DFT results

Calculations on MoCo<sub>3</sub> (P-6m2, hexagonal) with rVV10 yield a volume of 12 Å³ per atom. As measured, MoCo3 (P63/mmc) has a volume of 11.69 Å³/atom (diffraction).

Calculations on Ga<sub>4</sub>NPAs<sub>2</sub> (C2, monoclinic) with GFN1-xTB (tight binding) yield an energy relative to the P-4m2 order of 6.167 meV/atom.

With PBEsol+SOC, we obtain for Mn3ZnGe2 (P6/mmm) a net magnetic moment of 0.8 μB per atom.

With OFR2, we obtain for CrCo<sub>2</sub>Ge (P4/mmm, tetragonal) a density of states within about 0.2 eV of the Fermi level of 0.428 states/eV per atom, a mean Fermi velocity of 2.769 10⁵ m/s, a spin polarisation near the Fermi level of 96.50 % and a largest spin moment on one atom of 2.196 μB.

Calculations on Hf3SnS7Se (P3m1) with HSE06+D3(BJ) yield a theoretical smallest direct gap of 2.188 eV.

Calculations on Hf3TiO8 (R-3m) (at 12 GPa) with PBEsol yield a mean electron effective mass of 2.05 electron masses.

Calculations on HfMnRhNi (F-43m, cubic) with WC yield a formation energy of -0.4 eV per atom.

With r2SCAN, we obtain for PdAu<sub>2</sub>In (P3m1, trigonal) (under uniaxial strain of -0.75% in the [11-20] direction) a lattice constant a of 3.123 Å, a lattice constant c of 8.698 Å, a density of 14.03 g/cm³, a mean distance to the nearest neighbour of 2.779 Å, a shortest distance from In to its first shell of neighbours of 2.728 Å and a longest distance from In to its first shell of neighbours of 3.123 Å.

With LDA, we obtain for Na<sub>2</sub>MnSnSe<sub>4</sub> (I-4, tetragonal) a volume of 27 Å³ per atom.

With PET-OMat-S (machine-learned potential), we obtain for GaAl<sub>3</sub>B<sub>2</sub>N<sub>6</sub> (P3m1, trigonal) (at 10 gigapascals) a volume of 9 Å³ per atom.

With HSE06, we obtain for ordered Cu2GeSe0.5S0.5Te2 (Cm) a formation energy of -0.2 eV per atom.

Calculations on Hf2Ir2CoNiAl2 (P-4m2) with r2SCAN yield a density of states within about 0.2 eV of the Fermi level of 0.411 states/eV per atom, a spin polarisation near the Fermi level of 32.81 % and a largest spin moment on one atom of 1.414 μB.

With PBEsol+DMFT, we obtain for MnB<sub>2</sub> (P6/mmm, hexagonal) a theoretical band gap of 0.0 eV. Experimentally, it has a band gap of 0 eV (a metal, no gap).

With PBEsol, we obtain for Ba<sub>2</sub>Sc<sub>2</sub>S<sub>5</sub> (Ima2, orthorhombic) (in the unit cell of Ba<sub>2</sub>Lu<sub>2</sub>S<sub>5</sub>) a mean electron effective mass of 0.47 electron masses.

Calculations on LaZrNi<sub>2</sub>Ge<sub>2</sub> (P-3m1, trigonal) with HSE06 (remark: doubtful: it includes the strain energy of another functional's geometry) yield a formation energy of -0.9 eV per atom.

Calculations on cesium hexachlorocerate(IV) (Fm-3m, #225) with PBEsol yield a lowest optical phonon at the zone centre (negative if imaginary) of 25.54 cm⁻¹, a mean electronic relative permittivity of 3.167, a long-wavelength refractive index (mean over directions) of 1.780 and a birefringence (extraordinary less ordinary index) of 0.000.

With r2SCAN+SOC, we obtain for B2 FeAl (under biaxial strain of +1.6% in the (111) plane) (remark: doubtful: the run may have ended in a false, metastable or unconverged electronic or spin state) a net magnetic moment of 0.9 μB per atom.

With EAM (force field), we obtain for CoAg (R-3m) a volume of 14 Å³ per atom.

Calculations on Ni3PtAg5 (Imm2) (spins ferromagnetic) with vdW-DF-C09 yield a net magnetic moment of 0.1 μB per atom.

With PBEsol, we obtain for Y<sub>2</sub>Ni<sub>3</sub>TlGe<sub>4</sub> (P-4m2, tetragonal) a volume of 17 Å³ per atom.

With r2SCAN, we obtain for Ag<sub>3</sub>I<sub>2</sub>ClBr<sub>6</sub> (C2/m, monoclinic) a formation energy of -0.4 eV per atom.

With Stillinger-Weber (force field), we obtain for CdHgZn<sub>3</sub>Se<sub>5</sub> (R3m, rhombohedral) a volume of 25 Å³ per atom.

With SCAN+rVV10, we obtain for NaSrSb (P6<sub>3</sub>/mmc, hexagonal) (under uniaxial strain of -0.5% in the [1-100] direction) an energy relative to the unstrained cell of 0.029 meV/atom and a uniaxial stress, positive in tension of -0.047 GPa.

With LDA, we obtain for MnPd<sub>2</sub>PtNi<sub>4</sub> (P4/mmm, tetragonal) (remark: without LO-TO splitting) a highest zone-center phonon frequency of 276 cm⁻¹.

With HSE06+D3, we obtain for CHF<sub>3</sub> (P6<sub>3</sub>, hexagonal) (at 3 gigapascals) a volume of 10 Å³ per atom.

With LDA, we obtain for La<sub>2</sub>Au<sub>3</sub>Al<sub>4</sub>Ge (P-4m2, tetragonal) a density of states within about 0.2 eV of the Fermi level of 0.396 states/eV per atom.

With PET-OMAD-S+D3(BJ) (machine-learned potential), we obtain for CTe2 (R-3c) (at 1 GPa) a volume of 22 Å³ per atom.

Calculations on C<sub>4</sub>H<sub>9</sub>N<sub>7</sub> (P2<sub>1</sub>/m, monoclinic) (at 6 gigapascals) with r2SCAN+D3(BJ) yield a lattice constant a of 6.604 Å, a lattice constant b of 5.827 Å, a lattice constant c of 7.390 Å, a density of 1.813 g/cm³, a mean distance to the nearest neighbour of 1.128 Å and a shortest distance from H to its first shell of neighbours of 1.017 Å. As measured, C4H9N7 (P21/m) has a = 7.004, b = 7.018, c = 7.719 Å (single crystal, 273.15 K, single-crystal X-ray diffraction, on the paper's own axes).

With r2SCAN, we obtain for Ba3SrZn2O6 (C2) (remark: doubtful) a mean electron effective mass of 0.64 electron masses.

Calculations on Au<sub>2</sub>CoSn (F-43m, cubic) with r2SCAN (remark: doubtful; without LO-TO splitting) yield a highest zone-center phonon frequency of 129 cm⁻¹.

With PET-MAD-S 1.6 (machine-learned potential), we obtain for Pd<sub>2</sub>AlSn (P2<sub>1</sub>/c, monoclinic) a volume of 17 Å³ per atom.

Calculations on C<sub>4</sub>Te<sub>6</sub> (P2<sub>1</sub>/c, monoclinic) (at 2 gigapascals) with rVV10 (remark: without LO-TO splitting) yield a highest zone-center phonon frequency of 1388 cm⁻¹.